Simulation summary

Ta3V in Fm-3m by GGA-PBEsol => density 14.86 g/cm³, mean distance to the nearest neighbour 2.782 Å, lattice constant a 6.426 Å, mean distance from V to its 8 nearest neighbours 2.782 Å, mean distance from Ta to its 8 nearest neighbours 2.782 Å
rocksaline MgMoN2, -2% equibiaxial strain in (0001) by GGA-PBE => calculated band gap 0.89 eV
CdZn in Fd-3m by WC => density of states within about 0.2 eV of the Fermi level 0.361 states/eV per atom, mean Fermi velocity 15.32 10⁵ m/s
CHfMoO in P3m1 by PW91 => density of states within about 0.2 eV of the Fermi level 0.424 states/eV per atom, mean Fermi velocity 2.306 10⁵ m/s
BGaO3 in R-3c, cell parameters taken from LuBO3 by GGA-PBEsol => elastic constant C11 -152.9 GPa, elastic constant C12 327.3 GPa, elastic constant C13 -29.74 GPa, elastic constant C33 96.03 GPa, elastic constant C44 -40.91 GPa
B8Hf3Sc in P6/mmm by GGA-PBEsol => elastic constant C33 469.8 GPa, elastic constant C44 266.4 GPa, highest zone-centre vibration of the computed cell 836.2 cm⁻¹, energy of mixing from HfB2 and ScB2 in the P6/mmm structure -18.07 meV/atom, Poisson's ratio (Hill average) 0.121, longitudinal speed of sound in a polycrystal 7.879 km/s
NTaW in P3m1 by PET-MAD-S 1.6 (machine-learned potential) => volume 12.8 Å³ per atom
Mg2N2Sr in P-3m1 by PET-MAD-S 1.6 (machine-learned potential) => mean lattice thermal conductivity at 300 K 10.09 W/(m K), lattice thermal conductivity across the c axis at 300 K 11.05 W/(m K), lattice thermal conductivity along the c axis at 300 K 8.172 W/(m K), mean lattice thermal conductivity at 300 K with a single isotope of each element 10.24 W/(m K)
layered CoLiO2, +1.5% equibiaxial strain in (0001) by RPBE (remark: without LO-TO splitting) => top optical phonon 546 cm⁻¹ [observed: unstrained CoLiO2 (rhombohedral layered, R-3m): highest zone-centre phonon 595 cm⁻¹ (Raman spectroscopy)]
magnesite (MgCO3) in R-3c, +0.5% biaxial strain in the (0001) plane by GGA-PBEsol => lowest optical phonon at the zone centre (negative if imaginary) 212.8 cm⁻¹, mean lattice thermal conductivity at 300 K 15.53 W/(m K), lattice thermal conductivity across the c axis at 300 K 15.62 W/(m K), lattice thermal conductivity along the c axis at 300 K 15.35 W/(m K), mean lattice thermal conductivity at 300 K with a single isotope of each element 15.89 W/(m K) [observed: unstrained MgCO3 (R-3c): thermal conductivity 7.32 W/(m K) (polycrystal, 99% dense, 308 K, steady state); unstrained MgCO3 (magnesite, R-3c): thermal conductivity 5.83 W/(m K) (polycrystal, 298 K), thermal conductivity 5.83 W/(m K) (polycrystal, 298 K, average over crystal orientations)]
wurtzite GaN, +1.6% equibiaxial strain in (11-20) by PBE+D3 => energy relative to the unstrained cell 6.651 meV/atom, mean in-plane stress, positive in tension 5.808 GPa
AsCaRb in P4/nmm by GGA-PBEsol (remark: without LO-TO splitting) => top optical phonon 222 cm⁻¹